DFT results

According to HSE06+D3(BJ), Sn3SSe5 in R3 (+1.2% shear strain between [1-100] and [11-20]) has a calculated smallest direct gap of 1.571 eV. Experiment gives unstrained Sn3SSe5 (alloy, P-3m1) an optical gap of 1.41 eV (300 K, piezoreflectance).

At the r2SCAN meta-GGA level, trigonal SnB$_{2}$O$_{3}$Cl$_{2}$ in #157 shows a calculated smallest direct gap of 3.849 eV.

According to GW (G0W0@r2SCAN), rhombohedral ordered In$_{0.75}$Al$_{0.25}$P in #160 (on the lattice of In3AlAs4) has a calculated smallest direct gap of 1.177 eV. In the lab, In0.75Al0.25P (alloy, P63mc) shows a band gap of 2.05 eV (nanostructure, 300 K, cathodoluminescence).

At the DFT (PBEsol) level, Ca2BiInS5 in Cmc21 shows a calculated smallest direct gap of 1.702 eV.

According to rev-vdW-DF2, Cd3Zn2S4Te in R3m has a calculated smallest direct gap of 0.150 eV.

At the DD-RSH-CAM level, rhombohedral K$_{2}$AgYI$_{6}$ in #146 shows a calculated smallest direct gap of 5.014 eV.

According to HSE06 hybrid DFT, orthorhombic Ga$_{3}$PAs$_{2}$ in #25 has a calculated smallest direct gap of 1.768 eV.

At the PBEsol+D3(BJ) level, In2GaAlP4 in Pmm2 shows a calculated smallest direct gap of 1.104 eV.